C2H7O8P2Yb (P-1): theory against experiment

Volume. Calculations give 9.94 Å³/atom with r2SCAN+rVV10. Measurements give 10.39 Å³/atom (173 K, diffraction).